## gallium phosphide, +1.5% biaxial (001) strain at constant perpendicular cell length
GW (G0W0@PBEsol) results
calculated smallest direct gap: 2.405 eV
experiment: unstrained GaP (zincblende, F-43m): smallest direct gap = 2.78 eV (300 K)

## Zn2MgS3 (space group I-4m2), in the CdZn2S3 lattice
DFT (PBEsol) results
calculated smallest direct gap: 2.244 eV

## LaRbO2 (space group R-3m)
HSE06@PBE results
calculated smallest direct gap: 4.929 eV

## beta-sodium azide, under 10 GPa
PBE0@PBE results
calculated smallest direct gap: 6.224 eV

## GaSrSiH (space group P3m1)
GW (G0W0@LDA) results
calculated smallest direct gap: 1.635 eV

## rutile GeO2 (space group P42/mnm), at 1.5 GPa
DFT (PBE) results
calculated smallest direct gap: 1.211 eV
experiment: GeO2 (rutile, P42/mnm) at ambient pressure: band gap = 4.68 eV (10 K, optical absorption)

## stannite-type CdCu2GeTe4
HSE06 hybrid DFT results
calculated smallest direct gap: 0.343 eV

## cesium potassium antimonide (space group Fm-3m), under 6 GPa
DFT (PBEsol) results
calculated smallest direct gap: 1.265 eV
experiment: CsK2Sb (cubic, Fm-3m): band gap = 1.0 eV (p-type photocathode)

## Zn2MgO3 (space group I-4m2)
DFT (PBEsol) results
calculated smallest direct gap: 1.373 eV
experiment: Zn2MgO3 (alloy, P63mc): band gap = 3.99 eV (film, optical transmission)

## cadmium metaarsenate (space group P-31m), under 1.5 GPa
HSE06 hybrid DFT results
calculated smallest direct gap: 4.299 eV

## wurtzite boron nitride
HSE06@PBE results
calculated smallest direct gap: 9.927 eV
experiment: BN (hexagonal (layered), P63/mmc): smallest direct gap = 6.42 eV (film, 300 K, photocurrent excitation spectroscopy)

## NaSbF6 (space group Fm-3m), at 10 GPa
PBE0@PBE results
calculated smallest direct gap: 9.013 eV

## zinc oxide
GW (G0W0@PBEsol) results
calculated smallest direct gap: 2.049 eV
experiment: band gap = 3.2 eV (300 K)

## ordered InP0.75Sb0.25 (space group I-42m)
HSEsol results
calculated smallest direct gap: 0.883 eV

## ordered InP0.5As0.5 (space group P-4m2), in the In2PSb lattice
HSEsol results
calculated smallest direct gap: 0.186 eV

## 2H-silver indium oxide
r²SCAN0 results
calculated smallest direct gap: 3.649 eV
experiment: AgInO2 (3-layer polytype, R-3m): smallest direct gap = 3.0 eV (powder, diffuse reflectance)